Q: What does HSE06 give for a (001) film of Sc6Ag5Sn (parent-cubic {110} orientation, thickness of about 7 Å, with replacement of the outermost silver by copper)?
A: The work function is 3.5 eV.

Q: What does r²SCAN give for ZrTiPt2Si2 (P-4m2, tetragonal)?
A: The calculated maximum bandgap in the neighbourhood of the Fermi energy is 1.200 eV and the calculated HOMO-LUMO energy gap ΔEHL is 1.200 eV.

Q: What does r²SCAN+rVV10 give for Ni substituting for Cu (next to 12 Cu) in AgCu4 (I4/mmm) (1 in 20)?
A: The DOS near EF (about ±0.4 eV) is 0.304 states/eV per atom.

Task: estimate the PBEsol result for Zn substituting for Cr (Zn_Cr) in Rb2NaCrCl6 (Fm-3m, cubic) (1 of 4 replaced).
Answer: substitution energy E_sub 1.4 eV

Task: estimate the PBEsol+DMFT result for Co3Ni3Cu (P6_3/m, hexagonal).
Answer: long-time d-shell moment in the paramagnet (maximum over sites) 1.071 μB, instantaneous d-shell moment (maximum over sites) 1.681 μB and quasiparticle mass enhancement 2.645

Q: What does r²SCAN give for Sn substituting for Ga (Sn_Ga) (site 2 of 2) in Sr5Ga2Bi (I4/mcm, tetragonal) (doped with 25% tin)?
A: The lattice parameter along the a axis is 8.595 Å, the c-axis lattice parameter is 15.79 Å, the average nearest-neighbor distance at the doped site is 2.895 Å and the change in cell volume per atom is 1.410 %.

Q: What does HSE06 give for the (100) surface of CoCu4Al5 (C2/m) (15.0 Å film)?
A: The work function is 4.1 eV.

Q: What does LDA give for a (001) slab of tetragonal potassium tetrahydroborate (d_slab = 16.3 Å)?
A: The surface formation energy is 0.2 J m-2.

Task: estimate the BLYP result for a (11-20) slab of Ba2Ga3Si (P-6m2, hexagonal) (d_slab = 8.6 Å) (remark: doubtful: it includes the strain energy of another functional's geometry).
Answer: surface formation energy 0.5 J m-2

Q: What does PET-MAD-S 1.6 (machine-learned potential) give for Fr4HgAs2 (C2/m, monoclinic)?
A: The volume is 48 A^3/atom.

Task: estimate the LDA result for Ir substituting for Cu (Ir_Cu) in chalcopyrite copper indium sulfide (1 of 8 replaced) (remark: doubtful: the moment doesn't fit the electron count, so bands are partly filled on this k-mesh).
Answer: cell spin magnetic moment 0.741 μB and largest atomic spin magnetic moment 0.379 μB

Task: estimate the r²SCAN result for lutetium(III) oxide (R-3c, rhombohedral).
Answer: volume 14 A^3/atom
Experimentally, Lu2O3 (I213) has a volume of 13.94 Å³/atom (diffraction).